Computed values

Formula; Space group; System; experiment; Theory; Remark; Result
tantalum niobium oxide TaNb3O8; Cmmm, no. 65; +2% (001) biaxial strain, out-of-plane dimension fixed; -; PBEsol; -; "density of states within about 0.4 eV of the Fermi energy 0.466 states/eV per atom; ⟨σ∥⟩ (tension positive) 10.91 GPa"
TaSi2C3; P3m1, no. 156; (0001) plane strained biaxially by -0.8%; -; optB88-vdW; -; density of states within about 0.4 eV of the Fermi energy 0.211 states/eV per atom
In6PAs3Sb2; P3m1, no. 156; +2.4% (0001) biaxial strain, out-of-plane dimension fixed; -; r2SCAN; -; "density of states within about 0.4 eV of the Fermi energy 0.445 states/eV per atom; energy relative to the unstrained structure 12.42 meV per atom; ⟨σ∥⟩ (tension positive) 3.164 GPa"
YMn6Sn6; P6/mmm; +2.4% uniaxial strain along [0001]; unstrained YMn6Sn6 (P6/mmm): ordered moment 1.95 μB (single crystal, for Mn, 1.5 K, single-crystal neutron diffraction); PBEsol; -; "density of states within about 0.4 eV of the Fermi energy 0.609 states/eV per atom; spin polarization near the Fermi level -16.61 %; largest single-site spin moment (m_max) 2.353 μB"
MoWSe2Te2; Pm, no. 6; uniaxially strained by +2% along [100]; -; rev-vdW-DF2; -; "density of states within about 0.4 eV of the Fermi energy 0.331 states/eV per atom; energy relative to the unstrained structure 4.171 meV per atom; uniaxial stress (tension positive) 2.834 GPa"
lanthanum ruthenium iron silicide La2Ru3Fe3Si4; P2/m, no. 10; uniaxially strained by -0.5% along [010]; -; PBE; -; "density of states within about 0.4 eV of the Fermi energy 0.846 states/eV per atom; spin polarization near the Fermi level -44.14 %; largest single-site spin moment (m_max) 1.547 μB; uniaxial stress (tension positive) -0.648 GPa"
MoW2NbS5Te3; Pm, no. 6; (001) plane strained biaxially by -3%; -; r2SCAN+D3(BJ); -; "density of states within about 0.4 eV of the Fermi energy 0.349 states/eV per atom; energy relative to the unstrained structure 22.71 meV per atom; ⟨σ∥⟩ (tension positive) -6.032 GPa"
ZrTi3Re8 intermetallic; P3m1, no. 156; under +4.5% shear between [11-20] and [1-100]; -; r2SCAN; -; "density of states within about 0.4 eV of the Fermi energy 0.953 states/eV per atom; energy relative to the unstrained structure 6.569 meV per atom; shear stress τ 2.783 GPa"
NbPt2Si3; Pmc21; -; -; r2SCAN; -; density of states within about 0.4 eV of the Fermi energy 0.280 states/eV per atom
ruthenium iridium silicide RuIr3Si8; Cmmm, no. 65; -; -; TPSS; -; density of states within about 0.4 eV of the Fermi energy 0.424 states/eV per atom
Sn3Si3C4Ge2; Cm; +2% biaxial strain in the (001) plane; -; PBE; -; density of states within about 0.4 eV of the Fermi energy 0.117 states/eV per atom
nickel indium antimonide Ni4In7Sb; R3m, no. 160; (0001) plane strained biaxially by -1.2%; -; LDA; -; "density of states within about 0.4 eV of the Fermi energy 0.399 states/eV per atom; energy relative to the unstrained structure 2.313 meV per atom; ⟨σ∥⟩ (tension positive) -1.858 GPa"
niobium tungsten vanadium oxide NbWV2O8; Cmm2, no. 35; spin-unpolarized; -; PBEsol; -; "density of states within about 0.4 eV of the Fermi energy 0.567 states/eV per atom; ΔE with respect to the FM-initialized state 72.08 meV per V atom"
Ti3Ru8Al intermetallic; R3m, no. 160; -; -; revPBE; -; density of states within about 0.4 eV of the Fermi energy 1.114 states/eV per atom
BaMoP2O8; C2/m; +2% biaxial strain in the (001) plane; -; PBEsol; doubtful; "density of states within about 0.4 eV of the Fermi energy 0.235 states/eV per atom; spin polarization near the Fermi level 98.78 %"
RuCuAl4 intermetallic; P4/nmm, no. 129; (001) plane strained biaxially by +1%; -; PW91; -; "density of states within about 0.4 eV of the Fermi energy 0.427 states/eV per atom; energy relative to the unstrained structure 1.564 meV per atom; ⟨σ∥⟩ (tension positive) 1.618 GPa"
AuCo2Sn intermetallic; P-6m2, no. 187; spin-unpolarized; -; LDA; doubtful; density of states within about 0.4 eV of the Fermi energy 1.536 states/eV per atom
strontium titanium iridium oxide Sr2TiIrO6; P4/mbm, no. 127; -; -; PBE; doubtful: the average over energy may be far from the value at the Fermi level itself, and can even change the other way; density of states within about 0.4 eV of the Fermi energy 0.325 states/eV per atom
GaIn6P5As2; I4mm, no. 107; (001) plane strained biaxially by +1.6%; -; WC; doubtful: the average over energy may be far from the value at the Fermi level itself, and can even change the other way; density of states within about 0.4 eV of the Fermi energy 0.464 states/eV per atom
tantalum niobium sulfide Ta3NbS10; P4mm, no. 99; -; -; PBEsol; -; density of states within about 0.4 eV of the Fermi energy 0.448 states/eV per atom
cubic spinel Rh2CuO4; -; -; -; PBEsol; doubtful; "density of states within about 0.4 eV of the Fermi energy 0.643 states/eV per atom; spin polarization near the Fermi level -27.71 %"
lithium manganese gallium oxide Li2Mn3GaO8; R-3m, no. 166; P = 8 GPa; -; r2SCAN; -; "density of states within about 0.4 eV of the Fermi energy 0.181 states/eV per atom; spin polarization near the Fermi level -86.49 %; largest single-site spin moment (m_max) 2.539 μB"
niobium tungsten molybdenum sulfide NbWMo2S8; P3m1, no. 156; (0001) plane strained biaxially by +2%; -; LDA; doubtful; density of states within about 0.4 eV of the Fermi energy 0.192 states/eV per atom
tantalum titanium zinc silicide TaTi3Zn2Si2; Fmm2, no. 42; -; -; r2SCAN; -; density of states within about 0.4 eV of the Fermi energy 0.593 states/eV per atom